First-principles data

compound & symmetry & case & method & remark & result & measured \\
\hline
monoclinic InGaSe$_{3}$ & C2/m & - & HSE06+D3(BJ) & - & calculated smallest direct gap 1.497 eV; hole mass (harmonic mean over directions) 0.761 m_e & - \\
cubic Ba$_{2}$OsH$_{6}$ (111) & Fm$\bar{3}$m & d$_{slab}$ = 18.4 Å & HSE06 & - & calculated smallest direct gap 2.465 eV & - \\
Pb3CdSeTe3 & Amm2 & (010) surface, 17.6 Å film & HSE06 & - & calculated smallest direct gap 1.216 eV & - \\
tetragonal AgZn$_{2}$AlSe$_{4}$ (100) & I$\bar{4}$2m & d$_{slab}$ = 14.4 Å & HSE06 & - & calculated smallest direct gap 2.009 eV & - \\
Ti3Pt2NiSi3 & P3m1 & - & r2SCAN+rVV10 & - & calculated smallest direct gap 1.415 eV & - \\
trigonal In$_{2}$GaPSb$_{2}$ (11$\bar{2}$0) & P3m1 & d$_{slab}$ = 4.4 Å & HSE06 & - & calculated smallest direct gap 2.120 eV & - \\
monoclinic TiGeO$_{4}$ & C2/m & - & HSE06 & - & calculated smallest direct gap 4.902 eV & - \\
orthorhombic Pb$_{4}$SnTe$_{5}$ (100) & Immm & d$_{slab}$ = 6.8 Å & HSE06 & doubtful: the gap is so narrow that the bands may be crossed or inverted & calculated smallest direct gap 0.082 eV & Pb0.8Sn0.2Te (alloy, Fm-3m): band gap 0.21 eV (300 K, p-type, electrolyte contact, near-surface region, capacitance-voltage extrapolation) \\
Ba2ZnSn & P21/m & (010) surface, 9.6 Å film & r2SCAN & - & calculated smallest direct gap 0.221 eV & - \\
cubic Cs$_{2}$LuAgF$_{6}$ & Fm$\bar{3}$m & - & HSE06 & - & calculated smallest direct gap 5.479 eV & - \\
Sc2InN3 & Pmmn & (010) surface, 4.5 Å film & HSEsol & - & calculated smallest direct gap 2.679 eV & - \\
monoclinic TlCuTiTe$_{3}$ (010) & P2$_{1}$/m & d$_{slab}$ = 7.8 Å & HSEsol & - & calculated smallest direct gap 1.308 eV & - \\
HPbOI & C2/m & - & r2SCAN+rVV10 & - & calculated smallest direct gap 2.678 eV & - \\
hexagonal NiO$_{2}$ & P6$_{3}$mc & isolated sheet, 2L & optPBE-vdW & - & calculated smallest direct gap 1.295 eV & - \\
rhombohedral Ag$_{2}$ZrCl$_{6}$ & R$\bar{3}$ & - & PBEsol & - & calculated smallest direct gap 2.504 eV & - \\
PbSn4S5 & I4 & (100) surface, 18.3 Å film & HSE06 & - & calculated smallest direct gap 1.598 eV & - \\
α-UO$_{3}$ (10$\bar{1}$0) & P$\bar{3}$m1 & d$_{slab}$ = 16.3 Å & r2SCAN & - & calculated smallest direct gap 1.935 eV & bulk UO3 (P21): band gap 2.17 eV (experimental value quoted from Idriss) \\
KNaC2 & Pnma & - & r2SCAN & - & calculated smallest direct gap 4.582 eV & - \\
rhombohedral ordered Sn$_{0.2}$Ge$_{0.8}$S$_{0.4}$Te$_{0.6}$ (11$\bar{2}$0) & R3m & d$_{slab}$ = 6.1 Å & PBEsol & - & calculated smallest direct gap 0.543 eV & - \\
monoclinic ordered Hf$_{0.6}$Zr$_{0.4}$S$_{0.4}$Se$_{1.6}$ & Cm & isolated sheet, 2L & HSEsol+SOC & - & calculated smallest direct gap 1.120 eV & - \\
monoclinic ordered Mg$_{0.2}$Cd$_{0.2}$Zn$_{0.6}$Te (010) & Cm & d$_{slab}$ = 6.6 Å & PBEsol & - & calculated smallest direct gap 1.825 eV & - \\
monoclinic ordered NaCl$_{0.8}$Br$_{0.2}$ (110) & C2/m & d$_{slab}$ = 11.4 Å & HISS & - & calculated smallest direct gap 6.158 eV & - \\
cubic Cs$_{2}$GeBr$_{6}$ & Fm$\bar{3}$m & - & PBEsol & - & calculated smallest direct gap 0.778 eV & - \\
orthorhombic ordered GeSe$_{0.5}$Te$_{0.5}$ & Pmc2$_{1}$ & isolated sheet, 3L & r2SCAN+rVV10 & doubtful: the cells may differ in a second way, such as a distortion that only some of them made, so their differences needn't come from the stated change & calculated smallest direct gap 0.469 eV & - \\